First-principles data

Within r2SCAN+rVV10, 1T-PdS2 (P-3m1) is found to have a N(E) within ~0.2 eV of EF of 0.274 states/eV per atom and an average electron speed at the Fermi level of 3.790 10⁵ m/s.
AgNaY2Sr2Se6 (Amm2) was studied in HSE06, where its V/N equals 26.3 Å^3/atom.
hexagonal CoMnGe (+2.4% biaxial strain in the (10-10) plane) was studied in PBEsol, where its N(E) within ~0.2 eV of EF equals 0.806 states/eV per atom, its spin polarization P close to the Fermi level equals -9.71 %, its highest spin magnetic moment among all atomic sites equals 2.596 μ_B, its strain energy per atom equals 13.52 meV/atom and its avg. in-plane stress (+ = tension) equals 7.023 GPa. In the lab, CoMnGe (hexagonal Ni2In-type, P63/mmc) shows an ordered moment of 2.4 μB (for Mn, NMR).
Within r2SCAN+D3(BJ)-ATM, Mg2ZrS4 (C2/m) is found to have a direction-averaged hole mass mh (harmonic mean) of 0.483 m_e.
Si2N2O (Cmc21) (+4.5% biaxial strain in the (001) plane) was studied in mBEEF, where its calculated VBM–CBM gap equals 5.19 eV.
silicon dioxide (C2221) was studied in PET-OMAD-S (machine-learned potential), where its incompressibility equals 18 GPa. Measurements on SiO2 (phase not stated) find a bulk modulus of 37.8 GPa (298 K, crystalline, molar volume 22.69 cm3).
Ni5SiAs (P4/mmm) (+1% uniaxial strain along [001]) was studied in PBEsol, where its N(E) within ~0.2 eV of EF equals 0.534 states/eV per atom, its strain energy per atom equals 0.260 meV/atom and its uniaxial normal stress (compression negative) equals 0.881 GPa.
copper zirconium telluride (Cu2ZrTe3) (C2/m) (at 4 GPa) was studied in PBEsol, where its lowest optical-branch frequency at the BZ center (negative for an imaginary mode) equals 41.56 cm⁻¹.
strontium indium tin hydride (SrInSnH) (P3m1) was studied in PBEsol, where its highest Γ-point phonon frequency of the simulation cell equals 1101 cm⁻¹.
CdAg2SiSSe3 (Cm) (+2% biaxial strain in the (001) plane) was studied in HSE06, where its lowest optical-branch frequency at the BZ center (negative for an imaginary mode) equals 36.48 cm⁻¹.
Within RS-DDH, rhombohedral potassium niobium oxide (R3m) (-0.5% biaxial strain in the (10-10) plane) is found to have a calculated VBM–CBM gap of 3.78 eV.
Within PBEsol, Sr2Sc3InO8 (Cm) is found to have an average electron effective mass of 0.99 m_e.
lanthanum cobalt boride (LaCo2B2) (I4/mmm) (-1% biaxial strain in the (001) plane) was studied in r2SCAN, where its lowest optical-branch frequency at the BZ center (negative for an imaginary mode) equals 121.8 cm⁻¹, its phonon contribution to the basal-plane electrical resistivity at 300 K equals 24.75 μΩ·cm, its phonon-limited resistivity along the c axis at 300 K equals 17.68 μΩ·cm, its dimensionless electron–phonon coupling λel-ph equals 0.334 and its 300 K electron mean free path equals 7.101 nm. Measurements on unstrained LaCo2B2 (I4/mmm) find a resistivity of 70 μΩ cm (polycrystal, 300 K, DC four-probe).
Sc2SbAsO6 (R3m) was studied in MACE-MPA-0 (machine-learned potential) (remark: without LO-TO splitting), where its highest optical phonon frequency at Γ equals 703 cm⁻¹.
Within HSE06, Mg2Sb2S4BrCl (Cm) is found to have a V/N of 23.5 Å^3/atom.
Nb4CN3 (Pm) was studied in MACE-MPA-0 (machine-learned potential), where its G_VRH equals 62.53 GPa, its VRH-averaged elastic modulus E equals 172.9 GPa, its Poisson's ratio (Hill) equals 0.383, its longitudinal sound velocity vl (polycrystalline) equals 6.697 km s⁻¹, its polycrystalline transverse sound velocity equals 2.922 km s⁻¹ and its ΘD (elastic) equals 428.3 K.
Within HISS, indium gallium aluminum antimonide (In3GaAl2Sb6) (Pmm2) is found to have a V/N of 31.4 Å^3/atom.
SnMg2GeO6 (C2/m) was studied in r2SCAN (remark: without LO-TO splitting), where its highest optical phonon frequency at Γ equals 715 cm⁻¹.
Within HSE06, Ni2AuGa intermetallic (P4/mmm) is found to have a N(E) within ~0.2 eV of EF of 0.179 states/eV per atom, an average electron speed at the Fermi level of 4.304 10⁵ m/s, a G_VRH of 75.10 GPa, a VRH-averaged elastic modulus E of 197.4 GPa, a stiffness matrix element C11 of 258.8 GPa and a stiffness matrix element C12 of 116.7 GPa.
Within PBEsol, lead magnesium tin selenide (Pb2MgSnSe4) (P2/m) (on the lattice of Pb2CdSnSe4) (remark: without LO-TO splitting) is found to have a highest optical phonon frequency at Γ of 180 cm⁻¹.
Within r2SCAN, lanthanum lutetium oxide (LaLu3O6) (Pmn21) (+2% biaxial strain in the (100) plane, other dimensions held) (remark: doubtful: two programs disagree under PBEsol) is found to have a strain energy per atom of 10.79 meV/atom.
cadmium mercury zinc sulfide (CdHg2ZnS4) (Cm) (-1.5% uniaxial strain along [100]) was studied in PBEsol, where its calculated VBM–CBM gap equals 0.33 eV.
AlB2P2As (I-4m2) (+1% biaxial strain in the (001) plane) was studied in AM05, where its strain energy per atom equals 2.188 meV/atom and its avg. in-plane stress (+ = tension) equals 2.307 GPa.
Within PET-OMAD-S (machine-learned potential), elemental iron (Fm-3m) is found to have a G_VRH of 197.7 GPa, a VRH-averaged elastic modulus E of 486.4 GPa, a stiffness matrix element C11 of 493.5 GPa, a stiffness matrix element C12 of 203.8 GPa, a stiffness matrix element C44 of 243.5 GPa and a Poisson's ratio (Hill) of 0.230. When Fe (Im-3m) is measured, the shear modulus is 82 GPa (polycrystal, electrolytic). When Fe (α) is measured, the Poisson's ratio is 0.29 (298 K, isotropic solid). When Fe (α, Im-3m) is measured, the Young's modulus is 210 GPa (293 K).
Within PET-MAD-S 1.6 (machine-learned potential), HfLiNO (P-6m2) is found to have a V/N of 11.8 Å^3/atom.
AlRuBiLaO6 (R3) was studied in PBEsol+SOC, where its N(E) within ~0.2 eV of EF equals 0.455 states/eV per atom, its highest spin magnetic moment among all atomic sites equals 0.694 μ_B and its max. abs. orbital moment on a single atom equals 0.081 μ_B.
FeRuPt2 intermetallic (P4/mmm) was studied in PBEsol, where its V/N equals 13.8 Å^3/atom.
Within HSE06, cadmium mercury telluride (Cd2HgTe3) (P-4m2) is found to have a calculated lowest direct band-gap energy E_dir of 0.918 eV.
ZnTiO3 (P-1) was studied in PBEsol, where its calculated VBM–CBM gap equals 3.23 eV. In the lab, ZnTiO3 (R-3) shows a band gap of 3.06 eV.
radium lutetium bismuth oxide (Ra2LuBiO6) (Fm-3m) was studied in PET-MAD-S 1.6 (machine-learned potential) (remark: without LO-TO splitting), where its highest optical phonon frequency at Γ equals 656 cm⁻¹.
In2TaNbO8 (P2) was studied in N12, where its average electron effective mass equals 1.26 m_e.
Ba2LuFeO6 (Fm-3m) was studied in r2SCAN-L (remark: not the ground state), where its calculated VBM–CBM gap equals 0.44 eV.